Relaxed structures from a DFT study of Re on Be's site in BeO (P63mc)

They can include metastable forms and reference structures, such as a clean host or a free molecule. Learned potentials proposed many of the starting structures, and made any amorphous part.

A periodic cell (Be51O52Re, atomic moments summing to 2.7 μB), relaxed in r2SCAN with forces of up to 0.15 eV/Å left:
104
Lattice="6.7271 6.991 0 -2.6908 9.3213 0 4.0363 2.3303 8.741" pbc="T T T"
Be 1.385 3.965 0.015
Be 5.315 6.144 0.016
Be 0.01 6.2 0.002
Be 2.696 6.238 0.006
Be -1.308 8.49 0.014
Be 1.313 8.546 0.004
Be 3.915 8.559 0.017
Be 0.123 10.869 0.024
Be 2.735 10.889 0.012
Be 5.369 10.962 0.014
Be 1.334 13.177 0.012
Be 4.014 13.231 0.012
O 1.355 3.887 1.666
O 4.032 3.874 1.674
O 0.002 6.207 1.658
O 2.697 6.22 1.667
O 5.362 6.205 1.668
O -1.34 8.534 1.66
O 1.335 8.547 1.661
O 4.022 8.549 1.661
O 0.013 10.873 1.67
O 2.704 10.882 1.669
O 5.384 10.886 1.66
O 4.026 13.213 1.668
O 6.724 8.531 1.806
Be 2.69 3.103 2.204
Be 1.347 5.442 2.191
Be 4.026 5.427 2.205
Be 0.002 7.76 2.194
Be 2.68 7.771 2.196
Be 5.357 7.756 2.225
Be -1.334 10.079 2.214
Be 1.357 10.094 2.196
Be 4.046 10.101 2.196
Be 6.724 10.107 2.204
Be 2.689 12.431 2.204
Be 5.382 12.435 2.192
Be 4.033 14.765 2.191
O 1.344 5.442 3.833
O 0 7.764 3.841
O 2.687 7.771 3.84
O 1.349 10.092 3.836
O 4.04 10.095 3.841
O 5.383 12.429 3.836
O 4.039 14.762 3.833
O 2.696 3.109 3.872
O 4.034 5.421 3.871
O 5.367 7.761 3.861
O 8.082 7.757 3.858
O 6.723 10.109 3.853
O 2.683 12.432 3.87
Be 1.329 3.897 4.367
Be 4.035 3.879 4.395
Be 2.679 6.222 4.368
Be 5.393 6.214 4.376
Be 1.341 8.542 4.376
Be 4.031 8.542 4.386
Be 6.728 8.547 4.373
Be 0.002 10.856 4.371
Be 2.692 10.858 4.367
Be 5.376 10.879 4.381
Be 4.051 13.213 4.364
Be 6.728 13.207 4.373
Be 5.384 15.528 4.38
O 2.67 6.237 5.999
O 5.412 6.229 6.004
O 4.038 8.533 6.031
O 9.405 8.514 6.003
O 1.336 8.55 6.021
O 6.734 8.555 6.025
O 2.692 10.841 6.002
O 5.364 10.881 6.028
O 8.036 10.894 5.998
O 4.072 13.213 5.993
O 6.737 13.213 6.019
O 5.382 15.524 6.024
O 4.036 3.877 6.184
Be 4.035 5.579 6.545
Be 9.28 10.025 6.511
Be 2.822 12.349 6.528
Be 8.056 7.741 6.567
Be 2.674 7.79 6.571
Be 5.399 7.783 6.571
Be 1.336 10.097 6.559
Be 4.04 10.073 6.573
Be 6.695 10.106 6.567
Be 5.413 12.434 6.567
Be 8.076 12.439 6.555
Be 4.043 14.752 6.557
Be 6.728 14.76 6.562
O 4.052 5.869 8.12
O 9.006 9.901 8.118
O 3.101 12.242 8.12
O 6.727 5.417 8.211
O 8.031 7.689 8.217
O 2.64 7.843 8.216
O 5.432 7.827 8.216
O 4.049 10.036 8.215
O 6.64 10.116 8.213
O 5.488 12.439 8.218
O 8.1 12.44 8.207
O 6.727 14.762 8.218
O 8.05 17.1 8.207
Re 4.012 3.816 8.476

A periodic cell (Be51O52Re, charge +2, atomic moments summing to 1 μB), relaxed in r2SCAN with forces of up to 0.41 eV/Å left:
104
Lattice="6.7271 6.991 0 -2.6908 9.3213 0 4.0363 2.3303 8.741" pbc="T T T"
Be 1.438 3.987 0.044
Be 5.303 6.056 0.05
Be 0.012 6.212 0.008
Be 2.682 6.225 0.01
Be -1.291 8.428 0.042
Be 1.325 8.538 0.009
Be 3.862 8.573 0.05
Be 0.143 10.887 0.046
Be 2.715 10.888 0.012
Be 5.321 10.996 0.042
Be 1.342 13.174 0.01
Be 4.023 13.219 0.011
O -1.344 8.543 1.649
O 5.385 10.886 1.649
O 1.355 3.888 1.659
O 4.033 3.877 1.666
O 0.002 6.216 1.652
O 2.693 6.217 1.659
O 5.369 6.208 1.656
O 1.342 8.545 1.653
O 4.027 8.547 1.652
O 6.727 8.546 1.746
O 0.009 10.874 1.66
O 2.703 10.878 1.655
O 4.033 13.214 1.655
Be 2.694 3.104 2.201
Be 4.019 5.43 2.2
Be 1.343 5.454 2.197
Be 5.334 7.747 2.237
Be 0.011 7.762 2.202
Be 2.674 7.765 2.204
Be -1.312 10.072 2.223
Be 1.362 10.088 2.196
Be 4.038 10.105 2.204
Be 6.723 10.143 2.224
Be 2.697 12.428 2.188
Be 5.387 12.447 2.198
Be 4.038 14.756 2.2
O 1.344 5.444 3.831
O 0.001 7.767 3.839
O 2.689 7.771 3.837
O 5.378 7.767 3.845
O 8.074 7.762 3.841
O 1.349 10.093 3.83
O 4.039 10.097 3.834
O 6.723 10.103 3.841
O 5.385 12.431 3.833
O 4.042 14.761 3.829
O 2.696 3.11 3.865
O 4.035 5.427 3.863
O 2.686 12.432 3.859
Be 4.039 3.881 4.292
Be 1.324 3.903 4.351
Be 2.674 6.229 4.356
Be 5.403 6.219 4.359
Be 1.342 8.543 4.371
Be 4.031 8.546 4.376
Be 6.729 8.548 4.377
Be 0.003 10.848 4.351
Be 2.692 10.855 4.353
Be 5.374 10.882 4.373
Be 4.057 13.215 4.353
Be 6.727 13.21 4.371
Be 5.387 15.528 4.375
O 2.678 6.235 6.003
O 5.408 6.229 5.999
O 4.039 8.538 6.022
O 9.407 8.515 5.996
O 1.341 8.554 6.024
O 6.732 8.552 6.024
O 2.692 10.852 6.003
O 5.37 10.88 6.021
O 8.043 10.89 5.997
O 4.066 13.211 5.998
O 6.74 13.21 6.024
O 5.382 15.524 6.023
O 4.03 3.881 6.211
Be 2.568 3.038 6.394
Be 4.042 5.573 6.447
Be 2.811 12.364 6.448
Be 8.053 7.738 6.547
Be 2.679 7.796 6.548
Be 5.394 7.788 6.549
Be 1.34 10.092 6.539
Be 4.046 10.078 6.547
Be 6.695 10.101 6.546
Be 5.414 12.429 6.548
Be 8.073 12.44 6.539
Be 4.051 14.757 6.543
Be 6.731 14.76 6.553
O 4.065 5.712 8.141
O 9.124 9.931 8.136
O 2.944 12.312 8.139
O 6.715 5.412 8.217
O 8.033 7.71 8.211
O 2.668 7.818 8.208
O 5.401 7.797 8.208
O 4.047 10.069 8.203
O 6.674 10.098 8.205
O 5.442 12.427 8.211
O 8.122 12.412 8.215
O 6.733 14.76 8.216
O 8.058 17.137 8.216
Re 3.961 3.853 8.463

A periodic cell (Be51O52Re, charge +2, atomic moments summing to 2.9 μB), relaxed in r2SCAN with forces of up to 0.37 eV/Å left:
104
Lattice="6.7271 6.991 0 -2.6908 9.3213 0 4.0363 2.3303 8.741" pbc="T T T"
Be 1.464 3.992 0.039
Be 5.295 6.052 0.044
Be 0.018 6.222 0.005
Be 2.686 6.229 0.007
Be -1.304 8.457 0.031
Be 1.315 8.548 0.008
Be 3.858 8.553 0.042
Be 0.144 10.904 0.039
Be 2.729 10.884 0.009
Be 5.352 10.99 0.031
Be 1.354 13.167 0.011
Be 4.034 13.218 0.007
O -1.347 8.546 1.647
O 5.391 10.886 1.647
O 1.361 3.891 1.665
O 4.039 3.873 1.676
O 0.005 6.218 1.651
O 2.697 6.22 1.66
O 5.365 6.201 1.663
O 1.338 8.549 1.655
O 4.021 8.545 1.654
O 6.7 8.537 1.701
O 0.011 10.877 1.665
O 2.708 10.878 1.654
O 4.038 13.212 1.653
Be 2.691 3.101 2.195
Be 4.019 5.432 2.193
Be 1.347 5.457 2.196
Be 5.319 7.736 2.235
Be 0.009 7.764 2.198
Be 2.669 7.768 2.203
Be -1.302 10.07 2.215
Be 1.364 10.091 2.195
Be 4.041 10.103 2.199
Be 6.73 10.156 2.218
Be 2.707 12.423 2.181
Be 5.39 12.448 2.195
Be 4.038 14.755 2.195
O 1.345 5.444 3.834
O 0.002 7.769 3.837
O 2.69 7.768 3.839
O 5.374 7.764 3.841
O 8.07 7.764 3.829
O 1.35 10.094 3.832
O 4.039 10.098 3.833
O 6.723 10.1 3.831
O 5.386 12.431 3.832
O 4.041 14.761 3.827
O 2.693 3.106 3.866
O 4.035 5.425 3.867
O 2.686 12.432 3.862
Be 4.034 3.878 4.203
Be 1.322 3.902 4.354
Be 2.674 6.228 4.362
Be 5.405 6.217 4.362
Be 1.344 8.542 4.37
Be 4.03 8.547 4.377
Be 6.726 8.546 4.371
Be 0.002 10.844 4.352
Be 2.692 10.855 4.358
Be 5.373 10.882 4.37
Be 4.059 13.216 4.354
Be 6.728 13.212 4.37
Be 5.387 15.527 4.369
O 2.689 6.231 6.011
O 5.411 6.227 5.999
O 4.041 8.543 6.023
O 9.401 8.505 5.992
O 1.345 8.553 6.022
O 6.733 8.551 6.018
O 2.688 10.866 6.009
O 5.365 10.883 6.016
O 8.034 10.886 5.994
O 4.059 13.214 5.999
O 6.743 13.209 6.023
O 5.385 15.521 6.015
O 3.999 3.871 6.328
Be 9.256 10.003 6.437
Be 4.055 5.58 6.475
Be 8.049 7.728 6.55
Be 2.683 7.798 6.549
Be 1.339 10.092 6.54
Be 4.041 10.085 6.548
Be 6.684 10.101 6.546
Be 2.809 12.374 6.474
Be 8.077 12.436 6.538
Be 4.056 14.758 6.547
Be 5.397 7.793 6.552
Be 5.415 12.431 6.551
Be 6.735 14.758 6.553
O 9.037 9.861 8.14
O 6.743 5.425 8.212
O 4.133 5.74 8.162
O 8.026 7.685 8.211
O 2.679 7.815 8.206
O 5.411 7.816 8.207
O 4.034 10.083 8.202
O 6.648 10.106 8.203
O 2.959 12.362 8.167
O 5.453 12.435 8.21
O 8.14 12.406 8.209
O 6.748 14.756 8.215
O 8.059 17.126 8.209
Re 3.921 3.842 8.46

A periodic cell (Be51O52Re, charge +4, atomic moments summing to 1 μB), relaxed in r2SCAN with forces of up to 0.21 eV/Å left:
104
Lattice="6.7271 6.991 0 -2.6908 9.3213 0 4.0363 2.3303 8.741" pbc="T T T"
Be 0.012 6.209 0.012
Be 2.681 6.236 0.015
Be 1.309 8.534 0.011
Be 2.698 10.887 0.01
Be 1.351 13.177 0.019
Be 4.028 13.205 0.008
Be 1.491 4.005 0.079
Be 5.328 5.99 0.088
Be -1.311 8.371 0.066
Be 3.805 8.614 0.087
Be 0.161 10.913 0.072
Be 5.253 11.019 0.07
O 6.738 8.555 1.592
O 1.358 3.891 1.688
O 0 6.215 1.654
O 2.689 6.225 1.664
O 5.371 6.198 1.683
O -1.347 8.535 1.657
O 1.335 8.546 1.654
O 4.015 8.551 1.674
O 0.007 10.877 1.68
O 2.702 10.868 1.652
O 5.374 10.89 1.66
O 4.04 13.213 1.653
O 4.023 3.875 1.761
Be 2.659 3.083 2.197
Be 1.337 5.479 2.204
Be 4.005 5.474 2.191
Be 0.017 7.754 2.215
Be 2.652 7.772 2.218
Be -1.27 10.033 2.227
Be 1.376 10.074 2.204
Be 4.032 10.106 2.229
Be 6.709 10.208 2.236
Be 2.747 12.397 2.168
Be 5.39 12.458 2.214
Be 4.047 14.743 2.223
Be 5.269 7.718 2.253
O 1.335 5.455 3.831
O 0 7.771 3.849
O 2.69 7.772 3.846
O 5.391 7.773 3.831
O 8.067 7.761 3.823
O 1.356 10.083 3.833
O 4.04 10.094 3.848
O 6.718 10.099 3.825
O 2.715 12.418 3.848
O 5.391 12.432 3.845
O 4.05 14.758 3.843
Be 4.076 3.89 3.88
O 4.039 5.45 3.883
O 2.702 3.109 3.971
Be 1.262 3.946 4.344
Be 2.646 6.246 4.35
Be 0.01 10.772 4.344
Be 5.436 6.233 4.352
Be 1.345 8.532 4.386
Be 4.031 8.55 4.388
Be 6.731 8.55 4.383
Be 2.696 10.841 4.356
Be 5.363 10.884 4.387
Be 4.073 13.216 4.357
Be 6.718 13.224 4.387
Be 5.392 15.521 4.39
Be 2.655 3.087 5.886
O 2.679 6.224 6.007
O 5.413 6.224 6.006
O 4.044 8.535 6.028
O 6.738 8.55 6.026
O 9.419 8.521 5.998
O 1.345 8.55 6.036
O 2.69 10.86 6.008
O 5.38 10.878 6.027
O 8.055 10.892 5.994
O 4.059 13.217 6.012
O 6.736 13.21 6.04
O 5.386 15.537 6.038
Be 4.045 5.531 6.211
O 4.03 3.886 6.346
Be 2.809 12.366 6.377
Be 1.344 10.086 6.541
Be 4.054 10.077 6.547
Be 8.066 12.437 6.54
Be 4.063 14.764 6.55
Be 2.689 7.794 6.55
Be 5.393 7.791 6.556
Be 8.06 7.759 6.56
Be 6.712 10.095 6.552
Be 5.413 12.422 6.554
Be 6.733 14.762 6.56
O 6.726 5.421 8.243
O 4.062 5.653 8.24
O 8.043 7.717 8.238
O 2.674 7.803 8.209
O 5.398 7.783 8.217
O 4.032 10.077 8.204
O 6.68 10.101 8.21
O 2.852 12.353 8.184
O 5.414 12.429 8.221
O 8.114 12.409 8.218
O 6.724 14.76 8.238
O 8.058 17.119 8.221
O 9.179 9.95 8.319
Re 3.932 3.867 8.422

A periodic cell (Be51O52Re, charge -5), relaxed in r2SCAN with forces of up to 0.51 eV/Å left:
104
Lattice="6.7271 6.991 0 -2.6908 9.3213 0 4.0363 2.3303 8.741" pbc="T T T"
Be 1.265 3.565 0.082
Be 5.692 6.478 0.119
Be 4.336 8.625 0.077
Be -1.58 8.765 0.085
Be 5.462 10.451 0.13
Be -0.401 11.003 0.129
Re 0.002 1.534 0.193
O 1.403 3.948 1.745
O 4.032 3.858 1.668
O 5.339 6.135 1.737
O 0.007 6.202 1.672
O 2.693 6.223 1.676
O -1.31 8.454 1.738
O 1.334 8.53 1.673
O 3.946 8.555 1.738
O 0.084 10.869 1.739
O 2.712 10.872 1.669
O 5.337 10.942 1.737
O 4.023 13.212 1.667
Be 5.401 7.788 1.936
Be -1.379 10.095 1.952
Be 6.734 10.064 1.95
Be 2.69 3.092 2.22
Be 4.013 5.417 2.177
Be 1.352 5.456 2.178
Be 0.013 7.742 2.187
Be 2.67 7.765 2.187
Be 1.371 10.074 2.171
Be 4.049 10.093 2.228
Be 2.692 12.42 2.165
Be 5.383 12.447 2.179
Be 4.033 14.759 2.213
O 6.725 8.539 2.259
O 4.013 5.415 3.845
O 1.334 5.461 3.834
O 1.373 10.065 3.826
O 2.694 12.418 3.825
O 5.385 12.448 3.843
O 4.041 14.755 3.841
O 2.69 3.092 3.86
O 0.016 7.748 3.861
O 2.673 7.765 3.851
O 4.043 10.093 3.864
O 5.323 7.743 3.977
O 8.116 7.717 3.963
O 6.712 10.157 3.97
Be 6.723 8.544 4.303
Be 4.059 13.218 4.349
Be 1.301 3.896 4.362
Be 4.028 3.872 4.356
Be 2.666 6.224 4.351
Be 5.389 6.238 4.363
Be 1.348 8.527 4.387
Be 4.046 8.521 4.414
Be -0.007 10.817 4.356
Be 2.697 10.836 4.353
Be 5.396 10.874 4.41
Be 6.725 13.204 4.388
Be 5.396 15.543 4.394
O 2.65 6.237 5.945
O 2.68 10.818 5.947
O 4.077 13.222 5.94
O 4.044 3.875 5.979
O 5.436 6.202 5.972
O 1.334 8.527 6.019
O 5.351 10.886 6.048
O 8.054 10.922 5.97
O 6.724 13.207 6.019
O 5.398 15.503 6.037
O 6.754 17.814 5.961
O 4.023 8.537 6.053
O 6.741 8.552 6.054
Be 2.63 3.06 6.423
Be 4.04 5.506 6.425
Be 2.76 12.384 6.419
Be 2.694 7.764 6.627
Be 5.403 7.764 6.613
Be 8.068 7.766 6.606
Be 1.339 10.083 6.558
Be 4.027 10.089 6.635
Be 6.729 10.095 6.613
Be 5.377 12.419 6.627
Be 8.074 12.435 6.559
Be 4.049 14.745 6.561
Be 6.726 14.749 6.583
O 4.013 5.794 7.895
O 9.106 9.894 7.894
O 3.02 12.248 7.888
O 6.76 5.42 8.174
O 7.989 7.679 8.197
O 5.39 7.805 8.219
O 2.664 7.878 8.202
O 4.077 10.061 8.223
O 6.684 10.077 8.218
O 5.498 12.389 8.203
O 8.065 12.458 8.169
O 6.731 14.75 8.22
O 8.055 17.056 8.169
Be 4.039 8.54 8.707
Be 6.726 8.538 8.701
Be 5.386 10.865 8.708
Be 6.736 13.178 8.73
Be 5.361 15.534 8.724
Be 8.09 15.544 8.729

A periodic cell (Be51O52Re, charge -4, atomic moments summing to 0.8 μB), relaxed in r2SCAN with forces of up to 0.30 eV/Å left:
104
Lattice="6.7271 6.991 0 -2.6908 9.3213 0 4.0363 2.3303 8.741" pbc="T T T"
Be 4.025 13.234 0.002
Be 1.271 3.56 0.11
Be -1.63 8.819 0.132
Re 0.026 1.547 0.245
Be 5.688 6.491 0.154
Be -0.424 11.001 0.152
O 4.046 3.85 1.672
O 0.019 6.197 1.667
O 2.708 6.223 1.67
O -1.301 8.446 1.749
O 1.353 8.526 1.666
O 4.003 8.537 1.66
O 0.102 10.867 1.749
O 2.73 10.861 1.662
O 5.378 10.917 1.661
O 4.037 13.196 1.668
O 1.429 3.955 1.761
O 5.349 6.119 1.755
Be -1.362 10.093 1.995
Be 6.785 10.088 2.049
Be 5.39 7.723 2.117
Be 2.713 3.086 2.232
Be 4.02 5.397 2.186
Be 1.369 5.461 2.187
Be 0.024 7.741 2.191
Be 2.693 7.764 2.175
Be 1.382 10.071 2.178
Be 4.077 10.081 2.178
Be 2.701 12.41 2.175
Be 5.4 12.434 2.181
Be 4.05 14.742 2.226
O 6.692 8.55 2.279
O 1.346 5.464 3.839
O 2.686 7.769 3.835
O 1.379 10.063 3.833
O 4.062 10.081 3.83
O 2.701 12.41 3.832
O 5.391 12.435 3.83
O 2.7 3.09 3.873
O 4.016 5.404 3.854
O 0.024 7.745 3.862
O 5.304 7.714 3.941
O 6.726 10.174 3.946
O 4.045 14.746 3.851
O 8.127 7.717 3.953
Be 6.732 8.539 4.268
Be 2.709 10.83 4.347
Be 1.325 3.901 4.368
Be 4.032 3.864 4.377
Be 2.678 6.222 4.35
Be 5.385 6.207 4.38
Be 1.351 8.53 4.383
Be 4.04 8.523 4.407
Be 0.003 10.825 4.373
Be 5.397 10.875 4.399
Be 4.063 13.209 4.353
Be 6.731 13.202 4.386
Be 5.401 15.536 4.398
O 2.688 10.816 5.945
O 4.079 13.215 5.945
O 4.041 3.875 6.006
O 2.654 6.238 5.954
O 5.421 6.197 5.991
O 1.34 8.531 6.025
O 4.02 8.529 6.044
O 6.729 8.546 6.029
O 5.354 10.877 6.034
O 8.052 10.912 5.982
O 6.727 13.205 6.019
O 5.395 15.506 6.04
O 6.75 17.829 5.992
Be 2.759 12.381 6.432
Be 2.634 3.069 6.479
Be 4.034 5.492 6.464
Be 8.07 12.432 6.548
Be 2.687 7.77 6.583
Be 5.402 7.755 6.609
Be 8.066 7.763 6.605
Be 1.345 10.094 6.569
Be 4.025 10.089 6.625
Be 6.712 10.085 6.564
Be 5.375 12.417 6.621
Be 4.049 14.737 6.573
Be 6.722 14.749 6.58
O 3.012 12.245 7.901
O 3.976 5.777 7.954
O 9.091 9.951 7.974
O 6.757 5.417 8.186
O 7.992 7.681 8.199
O 2.644 7.815 8.217
O 5.392 7.798 8.218
O 4.094 10.032 8.206
O 6.688 10.091 8.211
O 5.508 12.376 8.195
O 8.081 12.445 8.181
O 6.732 14.748 8.22
O 8.058 17.057 8.185
Be 4.067 8.547 8.721
Be 6.729 8.509 8.709
Be 5.35 10.872 8.711
Be 8.049 10.86 8.703
Be 6.721 13.182 8.731
Be 9.418 13.219 8.714
Be 5.358 15.531 8.729

A periodic cell (Be51O52Re, charge -2, atomic moments summing to 2.6 μB), relaxed in r2SCAN with forces of up to 0.13 eV/Å left:
104
Lattice="6.7271 6.991 0 -2.6908 9.3213 0 4.0363 2.3303 8.741" pbc="T T T"
Be 1.371 3.948 0.012
Be 5.325 6.169 0.015
Be -1.314 8.484 0.018
Be 3.963 8.548 0.02
Be 0.058 10.854 0.013
Be 5.354 10.956 0.025
O 2.689 6.236 1.648
O 1.351 3.905 1.665
O 4.032 3.878 1.652
O -0.002 6.208 1.661
O 5.374 6.21 1.665
O -1.348 8.529 1.676
O 1.326 8.55 1.661
O 4.014 8.558 1.679
O 0.01 10.869 1.664
O 2.695 10.875 1.652
O 5.366 10.897 1.681
O 4.03 13.218 1.653
O 6.722 8.553 1.921
Be 2.67 3.096 2.171
Be 1.348 5.446 2.189
Be 4.029 5.454 2.168
Be -0.008 7.765 2.195
Be 2.68 7.78 2.194
Be 5.383 7.78 2.21
Be -1.36 10.103 2.208
Be 1.343 10.101 2.19
Be 4.039 10.102 2.201
Be 6.723 10.099 2.211
Be 2.699 12.425 2.168
Be 5.377 12.439 2.197
Be 4.027 14.77 2.193
O 2.66 3.095 3.787
O 1.345 5.45 3.831
O 4.026 5.463 3.783
O -0.002 7.766 3.843
O 2.678 7.78 3.841
O 1.347 10.099 3.83
O 4.038 10.098 3.847
O 2.712 12.416 3.78
O 5.383 12.439 3.842
O 4.032 14.763 3.834
O 5.353 7.763 3.881
O 8.089 7.75 3.877
O 6.718 10.134 3.881
Be 4.03 3.884 4.246
Be 1.346 3.893 4.385
Be 2.69 6.218 4.374
Be 5.369 6.213 4.385
Be 4.029 8.544 4.394
Be 1.339 8.553 4.383
Be 6.725 8.551 4.366
Be -0.002 10.88 4.383
Be 2.688 10.88 4.374
Be 5.376 10.886 4.395
Be 4.027 13.211 4.374
Be 6.73 13.208 4.385
Be 5.377 15.534 4.391
O 4.041 3.885 5.76
O 2.672 6.235 5.994
O 5.402 6.224 6.005
O 4.03 8.541 6.033
O 9.416 8.533 6.003
O 1.333 8.551 6.019
O 6.732 8.559 6.027
O 2.685 10.852 5.993
O 5.362 10.886 6.034
O 8.055 10.899 6.005
O 4.055 13.216 5.993
O 6.73 13.213 6.021
O 5.38 15.528 6.026
Be 2.731 3.143 6.592
Be 4.034 5.395 6.586
Be 2.681 7.769 6.57
Be 5.389 7.764 6.568
Be 8.075 7.771 6.564
Be 1.337 10.133 6.558
Be 4.019 10.099 6.575
Be 6.727 10.116 6.569
Be 5.377 12.44 6.569
Be 8.101 12.424 6.562
Be 2.648 12.452 6.574
Be 4.01 14.741 6.561
Be 6.723 14.762 6.557
O 3.112 12.169 8.149
O 6.738 5.423 8.211
O 4.027 5.95 8.162
O 8.031 7.678 8.213
O 5.444 7.834 8.212
O 2.622 7.854 8.215
O 8.981 9.859 8.167
O 4.052 10.011 8.219
O 6.636 10.133 8.214
O 5.474 12.445 8.214
O 8.077 12.453 8.214
O 6.725 14.761 8.212
O 8.049 17.093 8.209
Re 4.045 3.901 8.383
Be 4.048 8.513 8.733
Be 6.743 8.582 8.726
Be 5.341 10.881 8.733
Be 6.756 13.212 8.739
Be 5.365 15.506 8.737
Be 8.046 15.571 8.74

A periodic cell (Be51O52Re, charge -3, atomic moments summing to 1.7 μB), relaxed in r2SCAN with forces of up to 0.24 eV/Å left:
104
Lattice="6.7271 6.991 0 -2.6908 9.3213 0 4.0363 2.3303 8.741" pbc="T T T"
Be -0.206 10.895 0.037
Be 5.714 6.482 0.132
Be -1.582 8.766 0.109
Re 0.081 1.485 0.3
O 4.038 3.847 1.643
O 2.706 6.203 1.648
O 2.735 10.852 1.646
O 4.035 13.183 1.649
O 1.375 3.899 1.675
O 5.359 6.126 1.737
O 0.028 6.173 1.65
O 1.361 8.511 1.654
O 4.007 8.529 1.652
O 0.111 10.857 1.714
O 5.39 10.901 1.657
O -1.284 8.406 1.75
Be -1.328 10.057 2.034
Be 5.38 7.738 2.149
Be 2.704 3.069 2.182
Be 1.372 5.434 2.165
Be 4.031 5.393 2.167
Be 0.038 7.715 2.19
Be 2.698 7.751 2.168
Be 1.391 10.06 2.17
Be 4.073 10.073 2.169
Be 2.697 12.404 2.157
Be 5.39 12.434 2.166
Be 4.052 14.731 2.21
O 6.686 8.648 2.265
Be 6.735 10.194 2.282
O 2.689 3.089 3.834
O 1.36 5.449 3.818
O 4.022 5.402 3.833
O 2.697 7.755 3.828
O 1.381 10.053 3.814
O 4.069 10.077 3.821
O 2.699 12.403 3.81
O 5.392 12.434 3.817
O 4.045 14.742 3.84
O 0.035 7.73 3.854
O 5.324 7.715 3.907
O 8.124 7.711 3.893
O 6.728 10.201 3.934
Be 4.033 3.861 4.347
Be 2.695 6.211 4.348
Be 6.741 8.528 4.277
Be 0.01 10.821 4.343
Be 2.707 10.825 4.328
Be 4.058 13.206 4.332
Be 1.353 3.909 4.373
Be 5.383 6.194 4.361
Be 1.36 8.519 4.371
Be 4.043 8.52 4.389
Be 5.376 10.893 4.408
Be 6.739 13.192 4.375
Be 5.408 15.522 4.37
O 2.691 10.805 5.925
O 4.083 13.215 5.928
O 4.042 3.875 5.977
O 2.673 6.221 5.967
O 5.418 6.2 5.981
O 1.35 8.517 6.01
O 4.034 8.525 6.031
O 6.735 8.551 6.005
O 5.358 10.881 6.034
O 8.058 10.907 5.971
O 6.732 13.192 6.014
O 5.402 15.507 6.014
O 6.751 17.822 5.959
Be 2.746 12.378 6.388
Be 2.653 3.065 6.458
Be 4.046 5.471 6.492
Be 1.348 10.082 6.545
Be 8.079 12.425 6.544
Be 4.055 14.739 6.535
Be 2.694 7.759 6.568
Be 5.407 7.76 6.556
Be 8.083 7.76 6.579
Be 4.022 10.088 6.608
Be 6.725 10.093 6.553
Be 5.373 12.424 6.595
Be 6.73 14.744 6.559
O 2.992 12.243 7.862
O 4.028 5.743 8.017
O 9.132 9.955 7.955
O 6.741 5.418 8.165
O 7.999 7.686 8.172
O 2.662 7.792 8.206
O 5.41 7.776 8.202
O 4.091 10.03 8.2
O 6.699 10.098 8.196
O 5.442 12.412 8.209
O 8.084 12.433 8.18
O 6.733 14.738 8.202
O 8.072 17.035 8.162
Be 5.385 6.181 8.71
Be 4.053 8.547 8.72
Be 6.762 8.528 8.702
Be 5.357 10.86 8.715
Be 8.09 10.851 8.698
Be 6.728 13.183 8.726
Be 9.433 13.205 8.714
Be 5.374 15.534 8.708
Be 8.066 15.548 8.727

A periodic cell (Be51O52Re, charge -3, atomic moments summing to 1.7 μB), relaxed in r2SCAN with forces of up to 0.14 eV/Å left:
104
Lattice="6.7271 6.991 0 -2.6908 9.3213 0 4.0363 2.3303 8.741" pbc="T T T"
Be 1.369 3.94 0.013
Be 5.32 6.138 0.019
Be -1.325 8.455 0.031
Be 3.975 8.539 0.025
Be 0.025 10.834 0.013
Be 5.339 10.926 0.031
O 4.023 3.861 1.64
O 2.676 6.229 1.631
O 2.68 10.849 1.637
O 4.028 13.2 1.638
O 1.341 3.898 1.667
O -0.011 6.19 1.66
O 5.376 6.187 1.669
O -1.359 8.499 1.696
O 1.313 8.532 1.661
O 3.999 8.546 1.697
O 0.001 10.845 1.666
O 5.345 10.883 1.701
O 6.718 8.533 1.971
Be 2.644 3.07 2.142
Be 4.019 5.454 2.137
Be 2.703 12.397 2.132
Be 1.34 5.431 2.187
Be -0.017 7.745 2.201
Be 2.669 7.768 2.195
Be 5.374 7.763 2.216
Be -1.367 10.08 2.22
Be 1.331 10.084 2.189
Be 4.024 10.086 2.209
Be 6.711 10.083 2.215
Be 5.367 12.421 2.201
Be 4.016 14.745 2.201
O 2.621 3.059 3.733
O 4.009 5.477 3.725
O 2.729 12.383 3.72
O 1.337 5.435 3.824
O -0.01 7.746 3.849
O 2.661 7.769 3.839
O 1.339 10.085 3.827
O 5.375 12.427 3.844
O 4.015 14.74 3.837
O 5.334 7.745 3.887
O 8.083 7.723 3.888
O 4.025 10.082 3.853
O 6.703 10.126 3.887
Be 4.017 3.865 4.084
Be 1.343 3.873 4.386
Be 2.684 6.2 4.375
Be 5.345 6.191 4.387
Be 1.328 8.541 4.391
Be 4.013 8.529 4.399
Be 6.713 8.534 4.358
Be -0.011 10.87 4.389
Be 2.675 10.877 4.383
Be 5.364 10.873 4.399
Be 4.004 13.187 4.382
Be 6.723 13.187 4.392
Be 5.362 15.512 4.402
O 4.027 3.865 5.538
O 2.662 6.218 5.981
O 5.385 6.204 5.995
O 1.321 8.536 6.02
O 4.016 8.526 6.034
O 6.722 8.543 6.021
O 9.408 8.52 5.998
O 2.668 10.842 5.993
O 5.349 10.87 6.034
O 8.05 10.883 5.996
O 4.033 13.197 5.992
O 6.717 13.194 6.021
O 5.365 15.508 6.029
Be 2.884 3.234 6.582
Be 4.022 5.185 6.563
Be 2.673 7.734 6.563
Be 5.373 7.732 6.557
Be 8.076 7.768 6.553
Be 1.325 10.144 6.557
Be 3.993 10.099 6.57
Be 6.737 10.105 6.559
Be 5.346 12.428 6.561
Be 8.119 12.393 6.562
Be 2.466 12.543 6.598
Be 3.969 14.71 6.561
Be 6.711 14.743 6.552
O 6.735 5.411 8.214
O 4.025 5.959 8.227
O 8.023 7.665 8.206
O 2.615 7.832 8.208
O 5.439 7.825 8.201
O 8.977 9.824 8.236
O 4.042 9.995 8.217
O 6.635 10.126 8.206
O 3.072 12.143 8.221
O 5.442 12.427 8.206
O 8.045 12.449 8.213
O 6.713 14.745 8.209
O 8.041 17.069 8.213
Re 4.003 3.929 8.371
Be 4.039 8.492 8.724
Be 6.736 8.577 8.711
Be 5.331 10.866 8.726
Be 6.729 13.191 8.726
Be 5.355 15.492 8.723
Be 8.043 15.549 8.727
